Simulation summary

1. NpTe2 (P4/nmm): WC magnetization M 1.32 Bohr magnetons per atom
2. Co2B (I4/mcm), spins alternating (001) planes: LDA magnetization M 0.00 Bohr magnetons per atom; vs measured: Co2B (I4/mcm): net moment = 0.54 μB/atom (at a low temperature, by magnetometry, on a single crystal)
3. Mn₂Ru₄SiGe (P4/mmm, tetragonal), fixed Mn₂Co₄SiGe cell: PBEsol magnetization M 0.73 Bohr magnetons per atom
4. Co₈Fe₄AlSi₃ (Pm3̄m, cubic): r²SCAN magnetization M 1.44 Bohr magnetons per atom
5. Mn₄Se₂STe (I4̄2m, tetragonal), fixed Zn₄Se₂STe cell: r²SCAN magnetization M 2.49 Bohr magnetons per atom
6. FePd₆Sb (P4/mmm, tetragonal), (001) plane strained biaxially by +3%: r²SCAN magnetization M 0.58 Bohr magnetons per atom
7. AgTlMnTe2 (F222), at 1 GPa: PBEsol magnetization M 0.00 Bohr magnetons per atom
8. BaMn2NP (Cmcm): HSE06 (remark: not the ground state) magnetization M 1.26 Bohr magnetons per atom